RuFe2Ni in P4/mmm; DFT (PBE); B<sub>0</sub> 142 GPa
Zn2Ga2InAlO8 in C2/m, monoclinic; DFT (PBEsol); B<sub>0</sub> 176 GPa
Ga<sub>2</sub>AlN<sub>2</sub>P in No. 8; MACE-MPA-0 (machine-learned potential); B<sub>0</sub> 106 GPa
GaF<sub>3</sub> in No. 167; DFT (PBE); B<sub>0</sub> 36 GPa [lab value: bulk modulus = 28 GPa (powder, angle-dispersive X-ray diffraction up to 10 GPa)]
Zn<sub>2</sub>TeSe in No. 26; DFT (PBEsol); B<sub>0</sub> 57 GPa
InGaSb<sub>2</sub> in No. 156; PET-OMAD-S (machine-learned potential); B<sub>0</sub> 44 GPa
TaNb<sub>2</sub>CN<sub>2</sub> in No. 71; DFT-LDA; B<sub>0</sub> 344 GPa
Pb5SeTe4 in R-3m; DFT (PBEsol); B<sub>0</sub> 46 GPa
Ga<sub>2</sub>Al<sub>2</sub>SiO<sub>8</sub> in No. 12; DFT (PBEsol); B<sub>0</sub> 184 GPa
Mg<sub>2</sub>PbO<sub>4</sub> in No. 227; SevenNet-l3i5 (machine-learned potential); B<sub>0</sub> 108 GPa
CdCuAl<sub>4</sub>O<sub>8</sub> in No. 216; SevenNet-0 (machine-learned potential); B<sub>0</sub> 180 GPa
Cd<sub>8</sub>TeSe<sub>6</sub>S in No. 216; PET-OMat-S+D3(BJ) (machine-learned potential); B<sub>0</sub> 49 GPa
GaAs; optB88-vdW; B<sub>0</sub> 58 GPa [lab value: bulk modulus = 75 GPa (cubic)]
HfPbSi<sub>4</sub>N<sub>8</sub> in No. 160; PET-MAD-S 1.6 (machine-learned potential); B<sub>0</sub> 171 GPa
Al<sub>4</sub>SnSiO<sub>10</sub> in No. 38; DFT (PBEsol); B<sub>0</sub> 197 GPa
TaNb in No. 221; DFT (PBEsol); B<sub>0</sub> 195 GPa
GaAlPSb in R3m; PET-OMat-S (machine-learned potential); B<sub>0</sub> 56 GPa
ScInN<sub>2</sub> in No. 156; MACE-MPA-0+D3(BJ) (machine-learned potential); B<sub>0</sub> 117 GPa
3C-SiC in F-43m; WC; B<sub>0</sub> 217 GPa [lab value: bulk modulus = 225 GPa (zinc blende (3C, beta), quoted earlier experiment)]
Ta<sub>2</sub>SiC in No. 123; DFT (PBE); B<sub>0</sub> 212 GPa
SnSiO<sub>4</sub> in No. 5; MACE-MPA-0 (machine-learned potential); B<sub>0</sub> 21 GPa
TaW<sub>3</sub> in No. 65; PET-OMat-S (machine-learned potential); B<sub>0</sub> 267 GPa
BaSr<sub>3</sub>S<sub>4</sub> in No. 221; PET-MAD-S 1.6 (machine-learned potential); B<sub>0</sub> 51 GPa
MoW<sub>3</sub>Pt<sub>6</sub>Au<sub>6</sub> in No. 107; EAM (force field); B<sub>0</sub> 185 GPa
Ga<sub>4</sub>Te<sub>2</sub>SeS in No. 8; MACE-MPA-0+D3(BJ) (machine-learned potential); B<sub>0</sub> 30 GPa
CoNiP<sub>2</sub> in No. 51; PET-OMat-S (machine-learned potential); B<sub>0</sub> 176 GPa
ScZr<sub>2</sub>CN<sub>2</sub> in No. 156; PET-MAD-S 1.6 (machine-learned potential); B<sub>0</sub> 201 GPa
Hg3ZnS2Te2 in Cm; PET-OMAD-S (machine-learned potential); B<sub>0</sub> 50 GPa
Sn<sub>2</sub>TeSe in No. 123; DFT (PBEsol); B<sub>0</sub> 53 GPa
Ba<sub>2</sub>TaSnO<sub>6</sub> in No. 225; SevenNet-0 (machine-learned potential); B<sub>0</sub> 108 GPa
Al<sub>7</sub>Ga in No. 225; DFT (PBE); B<sub>0</sub> 73 GPa
MnFe<sub>2</sub>Ni<sub>3</sub> in No. 10; PET-OMat-S (machine-learned potential); B<sub>0</sub> 119 GPa